We ran GFN1-xTB (tight binding) on B20 CoSi [P2₁3] (+2% axial strain in the [001] direction) and found that its min. optical phonon freq. at Γ (imag. as negative) is 157.8 cm-1.

We ran LDA on hcp Co [P63/mmc] (at 6 GPa) and found that its electronic density of states near the Fermi level (within about 0.2 eV) is 1.055 states/eV per atom, its mean Fermi velocity ⟨v_F⟩ is 2.973 10⁵ m/s, its spin polarization near E_F is -23.16 % and its maximum local spin moment is 1.469 Bohr magnetons. Experimentally, Co (P63/mmc) at ambient pressure has an ordered moment of 1.71 μB (powder, for Co).

When a two-dimensional structure of InB₂N₃ (+3% in-plane uniaxial strain perpendicular to the shortest lattice vector, other dimensions fixed) is calculated with PBE, the electron affinity is 2.21 eV.

When Lu₅Fe₂B₂C₅ [Cmmm] is calculated with PBE, the length of lattice vector a is 7.794 angstrom, the b-axis length is 14.19 angstrom and the c is 3.374 angstrom.

We ran GFN1-xTB (tight binding) on ordered Sn₀.₁Ge₀.₇Si₀.₂ [R3m] ((0001) plane strained biaxially by +2.25%) and found that its electronic density of states near the Fermi level (within about 0.2 eV) is 0.058 states/eV per atom, its E_strain is 9.205 meV per atom and its mean in-plane stress (negative in compression) is 2.562 GPa.

We ran LDA on ZnGeAs₂ [P-4m2] and found that its Voigt–Reuss–Hill shear modulus is 37.87 GPa, its VRH-averaged elastic modulus E is 96.65 GPa, its energy difference ΔE with respect to the I-42d phase is 28.52 meV per atom, its Voigt-Reuss-Hill Poisson ratio ν_VRH is 0.276, its polycrystalline longitudinal elastic wave velocity v_l is 4.729 km s⁻¹ and its polycrystalline shear wave velocity is 2.630 km s⁻¹. When ZnGeAs2 (I-42d) is measured, the transverse speed of sound is 2.73 km/s.

When ordered YSc₀.₅In₀.₅N₂ [R3m] ((11-20) plane strained biaxially by +2.4%) is calculated with PBEsol, the hole eff. mass (directional harmonic avg.) is 0.438 mₑ, the E_strain is 16.49 meV per atom and the mean in-plane stress (negative in compression) is 8.307 GPa.

When rutile HfO₂ is calculated with HSE06, the computed E_g^dir is 5.709 eV. Experiment gives HfO2 (monoclinic, P21/c) a smallest direct gap of 5.61 eV (powder, 300 K, diffuse reflectance).

When cubic Rb₂Te is calculated with CHGNet 0.3.0 (machine-learned potential), the Voigt–Reuss–Hill shear modulus is 3.14 GPa, the VRH-averaged elastic modulus E is 8.47 GPa, the C11 is 15.17 GPa, the C12 is 6.31 GPa, the C44 is 2.49 GPa and the Voigt-Reuss-Hill Poisson ratio ν_VRH is 0.348.

When SbVSe₄ [P-6m2] ((0001) plane strained biaxially by -1%) is calculated with PBE+D3(BJ), the magnetization M is 0.15 μ_B/atom.

We ran PET-OMat-S (machine-learned potential) on CoPt₂Ni [Cmmm] (remark: not the ground state) and found that its Voigt–Reuss–Hill shear modulus is 93.64 GPa, its VRH-averaged elastic modulus E is 239.7 GPa and its highest Γ-point phonon frequency of the simulation cell is 244.0 cm-1.

We ran HSE06 on rhombohedral Al4C3 [R-3m] (+4.5% biaxial strain in the (0001) plane) and found that its computed energy gap is 1.97 eV. Measurements on unstrained Al4C3 (R-3m) find a band gap of 2.3 eV (single crystal, optical absorption).

We ran PBE on LaSc₂BO₆ [R32] and found that its hole eff. mass (directional harmonic avg.) is 1.661 mₑ.

We ran PBE+D3(BJ) on WSSe [P-3m1] and found that its C33 is 51.41 GPa, its C44 is 11.09 GPa and its Voigt-Reuss-Hill Poisson ratio ν_VRH is 0.251.

When wurtzite AlN [P6₃mc] is calculated with HSE06, the computed energy gap is 5.70 eV. Measurements on AlN (P63mc) find a band gap of 6.2 eV (adamantine, 300 K).

We ran PBE on ordered MgS₀.₈₇₅Se₀.₁₂₅ [P3m1] (+0.5% axial strain in the [1-100] direction) and found that its mean atomic volume is 23.6 Å3/atom.

We ran PBEsol on VPbO₄ [Cmmm] (remark: not the ground state) and found that its formation energy per atom is -1.63 eV/atom.

We ran PET-OMAD-S (machine-learned potential) on WNb₂ [P-3m1] (+1% (0001) biaxial strain, out-of-plane dimension fixed) (remark: without LO-TO splitting) and found that its highest-frequency Γ mode without LO–TO splitting is 182 cm-1.

We ran PBEsol on InBNP [P3m1] and found that its mean atomic volume is 13.7 Å3/atom.

We ran HSE06@PBE on InGaO3 [I4/mcm] (at 7.5 GPa) and found that its computed E_g^dir is 1.954 eV. Experimentally, InGaO3 (β-Ga2O3 type, C2/m) at ambient pressure has a band gap of 3.3 eV (approximate).

We ran PBEsol on In3As2Sb [P3m1] and found that its formation energy per atom is -0.14 eV/atom.

When Li2La2Si3O10 [I4/mmm] is calculated with PBEsol, the min. optical phonon freq. at Γ (imag. as negative) is -204.8 cm-1.

When CuScO2 [P4/mmm] is calculated with PBE+D3(BJ), the electronic density of states near the Fermi level (within about 0.2 eV) is 0.303 states/eV per atom and the mean Fermi velocity ⟨v_F⟩ is 5.168 10⁵ m/s.

We ran LDA on Cs₂ZnS₂ [Ibam] ((001) plane strained biaxially by +3%) and found that its mean atomic volume is 30.8 Å3/atom.